Computed values

Ti2 W1 (space group C2/m); r²SCAN; cell volume per atom: 17 Å³/atom
Ce1 Ga2 (space group P6/mmm); r²SCAN; cell volume per atom: 23 Å³/atom
Ce1 Cu1 Rb1 Te4 (space group P4/nmm); r2SCAN+rVV10; cell volume per atom: 31 Å³/atom
Ag16 Al8 Ga8 Se31 Te1 (space group P1); HSEsol; cell volume per atom: 24 Å³/atom
Er1 Mn1 Ni4 (space group F-43m); r²SCAN; cell volume per atom: 13 Å³/atom
Ge1 Li2 Pb1 S4 (space group I-42m); r2SCAN+rVV10; cell volume per atom: 21 Å³/atom
K3 Sb1 Se3 (space group P2<sub>1</sub>3); r2SCAN+rVV10; cell volume per atom: 33 Å³/atom; vs measured: volume = 33.51 Å³/atom (diffraction)
sulvanite Cu<sub>3</sub>VS<sub>4</sub>; r²SCAN; cell volume per atom: 19 Å³/atom; vs measured: volume = 19.59 Å³/atom (diffraction)
Be1 Mg32 Rh31 Si32 (space group Cm), spin-paired calculation; r²SCAN; cell volume per atom: 15 Å³/atom
Br8 Mg3 Na2 (space group R-3m); r²SCAN; cell volume per atom: 28 Å³/atom
Al1 N32 Zr31 (space group Pm-3m); r²SCAN; cell volume per atom: 12 Å³/atom
As1 Se4 Th5 (space group Immm); r2SCAN+rVV10; cell volume per atom: 26 Å³/atom